{"compound": "Mn-Ni-Pt compound MnNi₂Pt₉", "space_group": "P3̄m1", "method": "PBEsol", "volume [Å³/atom]": 14.2}
{"compound": "Mg-Zn-Cd compound Mg₃ZnCd", "space_group": "Imm2", "system": "at a pressure of 1 GPa", "method": "PBEsol", "volume [Å³/atom]": 20.2}
{"compound": "Pd-Ag-Ga compound Pd₂AgGa₂", "space_group": "P3̄m1", "method": "PBEsol", "volume [Å³/atom]": 16.7}
{"compound": "Ca₃MgPSbI₂", "space_group": "Pm", "method": "r²SCAN+rVV10", "volume [Å³/atom]": 31.0}
{"compound": "Pb3SnSeTe3", "space_group": "P4/mmm", "system": "+3% biaxial strain in the (001) plane", "method": "SCAN", "volume [Å³/atom]": 34.4}
{"compound": "Nb-Mo-Al compound NbMoAl₆", "space_group": "P4/mmm", "method": "SOGGA", "volume [Å³/atom]": 15.2}
{"compound": "Fe-Ir compound FeIr₃", "space_group": "P4/mmm", "method": "BEEF-vdW", "volume [Å³/atom]": 14.1}
{"compound": "CuSbSiTe₄", "space_group": "I4̄", "method": "LDA", "volume [Å³/atom]": 31.2}
{"compound": "WC-type ZrTe", "system": "uniaxial [112̄0] strain of +0.75%", "method": "PBEsol", "volume [Å³/atom]": 23.4, "experimental value": "unstrained ZrTe (P-6m2): volume = 23.68 Å³/atom (diffraction)"}
{"compound": "strontium palladium hydride Sr₂PdH₄", "space_group": "I4/mmm", "method": "PBEsol", "volume [Å³/atom]": 14.4}
{"compound": "tantalum titanium nitride TaTiN₂", "space_group": "Pmn2₁", "method": "PET-MAD-S 1.6 (machine-learned potential)", "volume [Å³/atom]": 12.4}
{"compound": "Sc3AsS2", "space_group": "C2/m", "method": "HSE06", "volume [Å³/atom]": 18.4}
{"compound": "Nb3CN2", "space_group": "Amm2", "method": "HISS", "volume [Å³/atom]": 11.4}
{"compound": "magnesium lanthanum oxide MgLa₃O", "space_group": "Pm3̄m", "method": "PBEsol", "volume [Å³/atom]": 25.7}
{"compound": "Cu", "space_group": "Fm-3m", "method": "r²SCAN", "volume [Å³/atom]": 11.5, "experimental value": "volume = 11.81 Å³/atom (diffraction)"}
{"compound": "Ti-V-Ni-Pd compound Ti₅VNiPd", "space_group": "Pmm2", "method": "r²SCAN", "volume [Å³/atom]": 15.0}
{"compound": "SnSi₅C₄Ge₂", "space_group": "P3m1", "method": "r²SCAN", "volume [Å³/atom]": 14.4}
{"compound": "Ta-Mo-Nb-W compound TaMoNb₄W₆", "space_group": "I4/mmm", "method": "r²SCAN", "volume [Å³/atom]": 16.6}
{"compound": "niobium vanadium carbide NbV₂C₂", "space_group": "R3̄m", "method": "r²SCAN", "volume [Å³/atom]": 11.1}
{"compound": "Ga₂Al₂B₃As₇", "space_group": "I4̄m2", "method": "PBEsol", "volume [Å³/atom]": 18.5}
{"compound": "In2Ga2PAs3", "space_group": "R3m", "system": "at 2 GPa", "method": "PET-OMAD-S (machine-learned potential)", "volume [Å³/atom]": 24.0}
{"compound": "tantalum phosphide TaP", "space_group": "I4₁md", "method": "OFR2", "volume [Å³/atom]": 15.6}
{"compound": "Ta2Nb2Mo3Pt", "space_group": "Pmmm", "method": "SCAN+rVV10", "volume [Å³/atom]": 16.3}
{"compound": "Ca2Pd3Ga", "space_group": "R-3m", "method": "WC", "volume [Å³/atom]": 18.4}
{"compound": "LaLuCu₂O₂Se₂", "space_group": "P4mm", "system": "uniaxial [100] strain of -0.8%", "method": "r²SCAN", "volume [Å³/atom]": 16.9}
{"compound": "InAl₃As₂Sb₂", "space_group": "R3m", "system": "biaxial ε∥ = -3%, (0001) plane", "method": "r²SCAN+SOC", "volume [Å³/atom]": 26.3}
{"compound": "PtGe2", "space_group": "Fm-3m", "method": "BEEF-vdW", "volume [Å³/atom]": 19.1, "experimental value": "PtGe2 (Pnnm): volume = 17.39 Å³/atom (diffraction)"}
{"compound": "In₄N₃Sb", "space_group": "Pmm2", "method": "r²SCAN", "volume [Å³/atom]": 19.1}
{"compound": "Ti-Co-Ni compound Ti₄Co₇Ni", "space_group": "P2/m", "system": "at a pressure of 5 GPa", "method": "r²SCAN", "volume [Å³/atom]": 11.7}
{"compound": "B19 TiAu", "space_group": "Pmma", "system": "biaxial ε∥ = +0.5%, (001) plane", "method": "r²SCAN", "volume [Å³/atom]": 16.9, "experimental value": "unstrained TiAu (Pm-3m): volume = 17.23 Å³/atom (diffraction)"}
{"compound": "Co-Al compound Co₃Al", "space_group": "I4/mmm", "method": "SevenNet-0 (machine-learned potential)", "volume [Å³/atom]": 11.3}
{"compound": "K₂Tl₂SeS₃", "space_group": "Fmm2", "method": "PET-OMAD-S (machine-learned potential)", "volume [Å³/atom]": 26.3}